{"compound": "GeInSb3S7", "space_group": "P3m1", "method": "r²SCAN+rVV10", "remark": "doubtful: it includes the strain energy of another functional's geometry", "ΔE_f [eV per atom]": -0.38}
{"compound": "monoclinic tungsten diphosphide", "space_group": "C2/m, no. 12", "method": "r²SCAN+rVV10", "remark": "doubtful: it includes the strain energy of another functional's geometry", "ΔE_f [eV per atom]": -0.40}
{"compound": "orthorhombic ordered Ga0.5Al0.5P", "space_group": "Pmn21, no. 31", "method": "DFT-LDA", "ΔE_f [eV per atom]": -0.53}
{"compound": "Ge2CO2", "space_group": "I-4m2", "method": "DFT-LDA", "ΔE_f [eV per atom]": -0.83}
{"compound": "epsilon-gallium telluride", "space_group": "P-6m2, no. 187", "method": "MACE-MPA-0+D3(BJ) (machine-learned potential)", "ΔE_f [eV per atom]": -0.33, "experiment": "GaTe (C2/m): formation enthalpy -78.8 kJ/mol (298 K, calorimetry)"}
{"compound": "PbGe2SiO8", "space_group": "Cmmm", "method": "GGA-PBEsol", "ΔE_f [eV per atom]": -1.73}
{"compound": "Al5InWO12", "space_group": "P1", "method": "GGA-PBEsol", "remark": "doubtful: it includes the strain energy of another functional's geometry", "ΔE_f [eV per atom]": -2.57}
{"compound": "SnS2", "space_group": "Fd-3m", "method": "PET-OMat-S (machine-learned potential)", "ΔE_f [eV per atom]": -0.39, "experiment": "SnS2 (P-3m1): formation enthalpy -150 kJ/mol (298 K, thermochemical tables)"}
{"compound": "trigonal Mn2Co5Pt3", "space_group": "P3m1, no. 156", "method": "GGA-PBEsol", "remark": "doubtful", "ΔE_f [eV per atom]": 0.09}
{"compound": "orthorhombic ordered SnS0.5Se0.5", "space_group": "Amm2, no. 38", "method": "PET-OMAD-S (machine-learned potential)", "remark": "doubtful: it includes the strain energy of another functional's geometry", "ΔE_f [eV per atom]": -0.45}
{"compound": "wurtzite mercury telluride", "system": "input geometry: Cmc2_1, No. 36", "method": "PBE+D3", "ΔE_f [eV per atom]": -0.07, "experiment": "HgTe (F-43m): formation enthalpy -33.9 kJ/mol (298 K)"}
{"compound": "orthorhombic zirconium germanate", "space_group": "Cmmm, no. 65", "method": "GGA-PBEsol", "ΔE_f [eV per atom]": -2.56}